DFT results

With PBEsol, we obtain for CuSiBiS [R3m, No. 160] (remark: without LO-TO splitting) a top zone-centre optical mode of 508 1/cm.

Calculations on zircon-type YVO₄ (ε_biax = -3% in the (001) plane) with PBEsol (remark: without LO-TO splitting) yield a top zone-centre optical mode of 941 1/cm. In the lab, unstrained YVO4 (I41/amd) shows a highest zone-centre phonon of 891 cm⁻¹ (powder, FT-Raman).